Simulation summary

monoclinic Ca5LaS6 (C2/m, monoclinic) / DFT (r2SCAN) / nearest-neighbour bond length d(Ca–S): 2.83 Å / nearest-neighbour bond length d(La–S): 2.90 Å
tetragonal LaAg2SnSi (I4mm, tetragonal), recoil-free γ-ray resonance absorption by tin-119 / DFT (r2SCAN) / Sn isomer shift relative to CaSnO3 or SnO2: 1.75 mm/s / Mössbauer quadrupole splitting of tin: -0.55 mm/s / principal EFG component V_zz at the Sn site: 6.60 ×10²¹ V/m² / asymmetry parameter of the electric field gradient at Sn: 0.00
orthorhombic TaCuZnGa (Pmmm, orthorhombic) / DFT (r2SCAN) / CIE L*: 70 / a*: 0.00 / CIELAB b*: -6 / CIELAB chroma C*: 6
monoclinic Ca3NbO6 (P2_1/c, monoclinic) / DFT (r2SCAN) / DOS at E_F: 0.29 per eV per atom
trigonal CdUTiO6 (P-31c, trigonal) / DFT (r2SCAN) / Ti 3d PDOS per atom integrated over occupied states: 1.9 / occupied Ti 3d band centre relative to the VBM: -2.90 eV / O 2p PDOS per atom integrated over occupied states: 4.7 / occupied O 2p band centre relative to the VBM: -2.24 eV
monoclinic K3TiBr6 (P2_1/c, monoclinic) / r2SCAN+U+rVV10 / nearest-neighbour bond length d(Ti–Br): 2.58 Å / nearest-neighbour bond length d(K–Br): 3.15 Å
orthorhombic C16H8S3 (Pmn2_1, orthorhombic) / r2SCAN+rVV10 shifted to the HSE06 gap / direct absorption onset at α = 1 μm⁻¹: 3.20 eV / theoretical absorption edge offset above E_g: 0.35 eV / direct absorption onset at α = 10 μm⁻¹: 3.24 eV / optical absorption coefficient for vertical transitions at a wavelength of 589 nm: 0.00 per μm / limiting efficiency of a 0.5-micrometre-thick solar cell based on the direct absorption spectrum: 2.4 %
rhombohedral NiCu3 (R-3m, rhombohedral) / DFT (r2SCAN) / average atomic basin volume of nickel from Bader analysis: 11.4 Å³ / average atomic basin volume of copper from Bader analysis: 11.1 Å³
monoclinic K3Ba2UO6 (C2/m, monoclinic) / r2SCAN+U / local magnetic moment on U: 0.91 μ_B
trigonal Fe2Rh (P-3m1, trigonal) / DFT (r2SCAN) / interband ε_2 averaged over 800–2500 nm: 44
C4H16In2N2S7Sb2 (C2/c) / r2SCAN+rVV10 / energy above the convex hull: 47 meV per atom / crystal binding energy relative to isolated atoms: 3.67 eV/atom / ρ: 2.80 g/cm^3 / formation energy per atom including spin-orbit coupling: -0.332 eV/atom
tetragonal FePdO4 (I4_1md, tetragonal) / hybrid DFT (HSE06) / theoretical band-gap energy: 0.00 eV
hexagonal AcMnCuH6 (P-6m2, hexagonal) / DFT (r2SCAN) / magnetic moment: 0.00 μ_B/atom
tetragonal MgPd2Au6 (P4_2/mnm, tetragonal) / DFT (r2SCAN) / Im ε_inter at ħω = 3 eV: 9.4 / Im ε_inter at ħω = 5 eV: 5.1
monoclinic Ta4MoSe10 (Cm, monoclinic) / r2SCAN+rVV10 / K_0: 48 GPa
monoclinic Li3YAc2Se6 (C2/m, monoclinic) / r2SCAN+rVV10 / Y 4d PDOS per atom integrated over occupied states: 1.8 / Ac 6d PDOS per atom integrated over occupied states: 1.9 / Ac 5f PDOS per atom integrated over occupied states: 0.5 / occupied Ac 5f band centre relative to the VBM: -2.51 eV / Se 4p PDOS per atom integrated over occupied states: 4.8 / occupied Se 4p band centre relative to the VBM: -1.80 eV
monoclinic AgSnSbSe3 (P2_1/m, monoclinic) / r2SCAN+rVV10 / average atomic basin volume of silver from Bader analysis: 19.0 Å³ / average atomic basin volume of tin from Bader analysis: 24.3 Å³ / average atomic basin volume of antimony from Bader analysis: 22.8 Å³ / average atomic basin volume of selenium from Bader analysis: 29.8 Å³
La3Rh2Cu4 (C2/m) / DFT (r2SCAN) / average atomic basin volume of lanthanum from Bader analysis: 21.9 Å³ / average atomic basin volume of rhodium from Bader analysis: 24.3 Å³ / average atomic basin volume of copper from Bader analysis: 18.2 Å³
monoclinic ZrPdZn11 (C2/m, monoclinic) / DFT (r2SCAN) / partial DOS of Zr 4d states at E_F per eV and Zr atom: 1.06 / partial DOS of Pd 4d states at E_F per eV and Pd atom: 0.17 / partial DOS of Zn 3d states at E_F per eV and Zn atom: 0.007
cubic copper oxyselenite / hybrid DFT (HSE06) / theoretical band-gap energy: 3.64 eV; vs lab value: optical gap = 2.5 eV (roughly, the onset of charge-transfer excitations, at 15 K, by spectroscopic ellipsometry, on a single crystal)
TlPtF6 (R-3) / DFT (r2SCAN) / magnetic moment: 0.00 μ_B/atom
hexagonal Fe4Ni3 (P6/mmm, hexagonal) / r2SCAN + SOC / nickel orbital moment m_orb for S ∥ c: 0.036 μ_B / nickel orbital moment m_orb for S ∥ a: 0.047 μ_B
Zr2MnAl3 (P63/mmc) / r2SCAN + SOC / magnetocrystalline anisotropy K: 0.23 MJ/m³ / magnetocrystalline anisotropy energy: 0.15 meV per magnetic atom
CaLaPdSn2 (C2/m) / DFT (r2SCAN) / Re(ε) at 633 nm: 5.1 / absorptive part ε_2 of the complex permittivity for 633 nm light: 17